When tetragonal AgBF₅ (space group P4/n) is calculated with DFT (PBE), the heat of formation is -2.12 eV/atom.
We ran DD-r2SCANH with spin-orbit coupling on Sr2Ag2ZrS5 (space group C2/m) and found that its DD-r²SCANH direct–fundamental gap difference Eg,dir − Eg is 0.31 eV.
We ran DFT (PBE) on Cs2MnF4 (space group P21/m) and found that its total magnetic moment per atom is 0.00 μB per atom.
We ran hybrid DFT (HSE06) on BaZr2O5 (space group Cmmm) and found that its calculated Eg (direct) is 4.57 eV, its density is 5.81 g cm⁻³ and its formation energy ΔEcp relative to the most competing phases is 95 meV per atom.
When chalcopyrite AgGaTe₂ is calculated with DFT (r2SCAN), the calculated band gap is 0.74 eV. Measurements on it find a band gap of 1.32 eV (chalcopyrite, 300 K).
We ran DFT (r2SCAN) on LiAgIn2Te4 (space group I-4) and found that its electronic contribution to the dielectric constant from r2SCAN is 7.72.
We ran r2SCAN+rVV10 on cubic Cl₆CsTa (space group F4̄3m) and found that its density is 3.38 g cm⁻³, its formation energy ΔEcp relative to the most competing phases is 31 meV per atom and its cohesive energy of the solid is 4.02 eV/atom.
When NiTc2O5 (space group Cc) is calculated with r2SCAN+U, the heat of formation is -1.57 eV/atom.
We ran PBEsol, Reuss's bound at 300 K on LuPO4 (space group I41/a) and found that its PBEsol Reuss bulk modulus KR at 300 K is 167 GPa. Experimentally, LuPO4 (I41/amd) has a bulk modulus of 184 GPa (powder, high-pressure X-ray diffraction).
We ran hybrid DFT (HSE06) on metamunirite (NaO₃V) and found that its calculated band gap is 4.64 eV. Measurements on NaO3V (C2/c) find a band gap of 3.1 eV (powder, 295 K, diffuse reflectance).
We ran DFT (r2SCAN) on monoclinic GeS₄Tl₄ (space group Cc) and found that its electronic contribution to the dielectric constant from r2SCAN is 7.70.
We ran DFT (PBE) on tetragonal AgCs₂MnS₄ (space group I4̄) and found that its largest atomic magnetic moment is 1.72 μ_B, its magnetization is 0.10 T and its E(lowest non-FM order) − E(FM) is 12 meV per magnetic atom.
When TaBO4 (space group I41/amd) is calculated with G0W0@r2SCAN, the minimum direct G0W0 band gap (r2SCAN starting point) is 5.66 eV and the lowest direct bandgap relative to the fundamental bandgap (one-shot GW from r2SCAN) is 0.04 eV.
We ran DFT (r2SCAN) on cubic Na₂SbTl (space group Fm3̄m) and found that its G-modulus is 21.1 GPa and its tensile modulus is 50 GPa.
When orthorhombic Li₁₁Sn₃ (space group Immm) is calculated with DFT (PBE), the total magnetic moment per atom is 0.00 μB per atom.
We ran r2SCANh on marcasite LiO2 (space group Pnnm) and found that its average volume per atom is 9.0 Å^3/atom. Experiment gives LiO2 (Pnnm) a volume of 9.61 Å³/atom (diffraction).
We ran DFT (r2SCAN) on CsPbO(CO3) (space group P1) and found that its heat of formation is -1.50 eV/atom.
We ran DFT (PBE) on YRhGe2 (space group Immm) and found that its density is 7.31 g cm⁻³, its formation energy ΔEcp relative to the most competing phases is -12 meV per atom, its cohesive energy of the solid is 5.19 eV/atom and its density of states at the Fermi level is 0.29 per eV per atom.
We ran r2SCAN+rVV10 on ilmenite-type AsLiO₃ and found that its G-modulus is 58 GPa and its tensile modulus is 148 GPa.
When spinel CoFe₂O₄ is calculated with r2SCANh, the Eg (r2SCANh) is 1.06 eV and the minimum direct gap minus fundamental gap from r2SCANh is 0.94 eV.
We ran r2SCAN+U on rhombohedral F₆FeNa (space group R3̄) and found that its density is 3.05 g cm⁻³ and its formation energy ΔEcp relative to the most competing phases is -39 meV per atom.
We ran DFT (r2SCAN) on monoclinic AsLiMo₃S₅ (space group Cm) and found that its average volume per atom is 20.0 Å^3/atom.
We ran DFT (PBE) on tetragonal CrK₄S₄ (space group P4̄2₁c) and found that its heat of formation is -1.02 eV/atom.
When rhombohedral CaMn₃O₆ (space group R3) is calculated with r2SCAN+U, the total magnetic moment per atom is 0.50 μB per atom.